Calculated properties

We ran PBEsol on a cadmium atom occupying a lutetium lattice site (Cd_Lu) in lutetium stannate (Lu2Sn2O7) (space group Fd-3m) (1/8 substitution) and found that its substitution energy E_sub is 8.03 eV.
When a neutral magnesium-on-cadmium antisite defect (Mg_Cd) in Zn2CdMgSe4 (space group P3m1) (vs. pure elements, 32 atoms/cell) is calculated with HSE06, the defect formation enthalpy ΔH_f is -1.37 eV.
When a titanium atom occupying a tungsten lattice site (Ti_W) in ordered W0.5Mo2.5Al (space group P-4m2) (1/4 substitution) is calculated with r2SCAN, the lattice parameter a is 4.947 angstrom, the cell parameter along the c axis is 4.959 angstrom, the average distance from the impurity site to the 14 nearest atoms is 2.878 angstrom and the relative change in volume per atom is 0.048 %.
We ran PBEsol on AgCu9 (space group C2/m) and found that its Debye temperature from elastic wave velocities is 352.2 K.
We ran r2SCAN on a gallium atom occupying an aluminum lattice site (Ga_Al) (6-fold site) in Al7Ti6 (space group R-3m) (1/28 substitution) and found that its substitution energy E_sub is -0.04 eV.
We ran PBEsol on the (11-20) face of Ge5SSe3Te (space group R3m) (film thickness 7.9 Å) and found that its specific surface energy is 0.29 J m⁻².
When the (100) face of Sn2Al2Ba (space group P4/nmm) (film thickness 5.1 Å) is calculated with PET-OMAD-S (machine-learned potential), the specific surface energy is 0.53 J m⁻².
We ran HSEsol on the (001) face of Ru2Ta (space group I41/amd) (film thickness 12.0 Å) and found that its computed band-gap energy is 0.00 eV.
When the (100) face of FeHfP (space group Pnma) (film thickness 15.5 Å) is calculated with HSE06, the computed band-gap energy is 0.00 eV.
When a neutral V-on-Mo antisite in V6MoFe (space group Pm-3) (32-atom cell) is calculated with r2SCAN, the electronic density of states near the Fermi level (within about 0.4 eV) is 1.047 states/eV per atom.
We ran r2SCAN on As substituting for Se in chalcopyrite CuAlSe2 (space group I-42d) (1 in 16) and found that its lattice parameter a is 5.580 angstrom, its cell parameter along the c axis is 11.12 angstrom, its average distance from the impurity site to the 4 nearest atoms is 2.370 angstrom and its relative change in volume per atom is 0.100 %.
We ran r2SCAN on a sodium atom occupying a calcium lattice site (Na_Ca) in Ag3CaSr (space group Cmcm) (1/6 substitution) and found that its lattice parameter a is 4.058 angstrom, its cell length b is 27.94 angstrom, its cell parameter along the c axis is 4.691 angstrom, its average distance from the impurity site to the 7 nearest atoms is 3.176 angstrom and its relative change in volume per atom is -0.602 %.
When the (100) face of ZnCd4SeTe4 (space group I-4m2) (film thickness 4.5 Å) is calculated with r2SCAN, the conduction band minimum below the vacuum level is 3.43 eV.
When the (100) face of Ni2PtCo (space group I4/mmm) (film thickness 7.2 Å) is calculated with HSE06, the work function φ is 4.45 eV.
We ran r2SCAN on Ti substituting for Nb in Nb3Cr3C (space group Fd-3m) (1 in 12) and found that its lattice parameter a is 11.48 angstrom, its average distance from the impurity site to the 2 nearest atoms is 2.135 angstrom and its relative change in volume per atom is -0.545 %.
We ran HSE06 on a neutral interstitial nitrogen atom (N_i) in Al4Co2Ir (space group R-3m) (vs. pure elements, 28 atoms/cell) (remark: doubtful: it includes the strain energy of another functional's geometry) and found that its defect formation enthalpy ΔH_f is 0.65 eV.
We ran PET-MAD-S 1.6 (machine-learned potential) on Ta2AuAl (space group I4/mmm) and found that its formation energy is -0.26 eV/atom.
When an indium atom occupying a silicon lattice site (In_Si) in monoclinic Cu2SiS3 (space group Cc) (1/6 substitution) is calculated with SOGGA, the computed width of the largest electronic gap close to E_F is 1.076 eV and the computed HOMO-LUMO gap is 0.000 eV. In the lab, undoped Cu2SiS3 (Cc) shows a band gap of 2.56 eV (powder).
When ZrV3Co2 (space group Fmm2) is calculated with PBEsol, the electronic density of states near the Fermi level (within about 0.4 eV) is 1.220 states/eV per atom.
When a cobalt atom occupying a tungsten lattice site (Co_W) in D019 Ir3W (1/6 substitution) is calculated with LDA, the electronic density of states near the Fermi level (within about 0.4 eV) is 0.653 states/eV per atom, the spin polarization near the Fermi level is -10.32 %, the total spin magnetic moment of the cell is 3.173 μB and the largest atomic spin magnetic moment is 1.932 μB.
When the (100) face of orthorhombic gadolinium chromite (film thickness 11.0 Å) is calculated with rigid-ion Morse (force field) (remark: not the ground state), the specific surface energy is 1.93 J m⁻².
When the (001) surface of Pt2Cu5 (space group C2/c) (6.8 Å film) is calculated with HSE06 (remark: doubtful: it includes the strain energy of another functional's geometry), the specific surface energy is 1.79 J m⁻².
We ran HSE12s on Au5Ag4 (space group I4/mmm) and found that its computed band-gap energy is 0.00 eV.
When the (100) face of AuRbSeS2 (space group C2/c) (film thickness 12.1 Å) is calculated with HSE06, the average nearest-neighbor distance is 2.461 angstrom and the shortest nearest-neighbor distance is 2.201 angstrom.